First-principles data

| formula | space group | system | experiment | functional | remark | result |
|---|---|---|---|---|---|---|
| La$_{2}$Mn$_{4}$Sn$_{4}$Y | Immm, No. 71 | at p = 4 GPa | - | DFT-PBEsol | not the ground state | mean atomic volume 20.9 Å3/atom |
| 15R-SZn | - | +4.5% (0001) biaxial strain | unstrained SZn (15-layer polytype, R3m): volume 19.85 Å³/atom (diffraction) | PET-MAD-S 1.6 (machine-learned potential) | - | mean atomic volume 20.8 Å3/atom |
| Al$_{2}$Co$_{6}$GaZn$_{3}$ | Cmmm, No. 65 | - | - | DFT-HSE06 | - | mean atomic volume 11.4 Å3/atom |
| AgSe$_{3}$Sn$_{2}$ | Immm, No. 71 | - | - | SevenNet-0 (machine-learned potential) | - | isotropic shear modulus μ (Hill approximation) 17.35 GPa; Young's modulus (Voigt–Reuss–Hill average) 46.95 GPa; Poisson's ratio (Hill) 0.353; longitudinal sound velocity v$_{l}$ (polycrystalline) 3.451 km/s; v$_{t}$ (polycrystal) 1.645 km/s; elastic Debye temperature θ$_{D}$ 188.1 K |